crystal  space group  system  measured  method  remark  result
SnNbSr2O6  P4/mmm  -  -  r2SCAN  -  energy of formation -2.8 eV/atom
NbTa3N4  Cm  -  -  r2SCAN  -  volume 11 Å³/atom
Bi3SbSe2Te4  -  sheet, +0.75% biaxial strain in its plane  -  PBE0@PBE  doubtful  ionization energy 6.3 eV
Al2NiCo  P2/m  -1.5% biaxial strain in the (010) plane  -  PBEsol  -  calculated band gap 0.0 eV
GaB2N3  Imm2  -1.6% biaxial strain in the (001) plane  -  PBEsol  -  energy relative to the unstrained cell 7.329 meV/atom; mean in-plane stress, positive in tension -9.854 GPa
Rb2CuCl4  Cmce  +2% biaxial strain in the (001) plane  -  vdW-DF-cx  -  net moment 0.1 μB/atom
PtNiS2  P-3m1  -  -  PBEsol  -  lattice constant a 3.556 Å; lattice constant c 5.280 Å; density 9.129 g/cm³; mean distance to the nearest neighbour 2.417 Å
TiCuRbN2  P-4m2  -  -  PET-OMat-S+D3(BJ) (machine-learned potential)  without LO-TO splitting  top optical phonon 537 cm-1
wurtzite AlAs  P6_3mc  -  AlAs (zinc blende, F-43m): highest zone-centre phonon = 363 cm⁻¹ (Raman)  PBE  without LO-TO splitting  top optical phonon 349 cm-1
ZrWS4  -  2D slab, +0.5% uniaxial strain in its plane, at right angles to a shortest lattice vector  -  PBEsol  -  work function 6.1 eV
NaS2  P-3m1  -  Na2S4 (tetragonal): formation enthalpy = -411 kJ/mol (298 K)  vdW-DF-C09  doubtful: it includes the strain energy of another functional's geometry  energy of formation -0.1 eV/atom
GaBNSb  R3m  -  -  LDA  doubtful: it includes the strain energy of another functional's geometry  energy of formation -0.1 eV/atom
B2 CoHf  Pm-3m  -  -  PBE  not the ground state; doubtful  net moment 0.3 μB/atom
Al2Sc3N5  R-3m  +2.4% biaxial strain in the (0001) plane  -  PET-OMAD-S+D3(BJ) (machine-learned potential)  -  volume 10 Å³/atom
V2TaNbO8  C2/m  -  -  PBE  -  volume 11 Å³/atom
Na3As-type Na3P  -  -  bulk modulus = 26.5 GPa (hexagonal Na3As-type, powder, 300 K, XRD pressure-volume data)  PET-OMat-S (machine-learned potential)  -  bulk modulus 24 GPa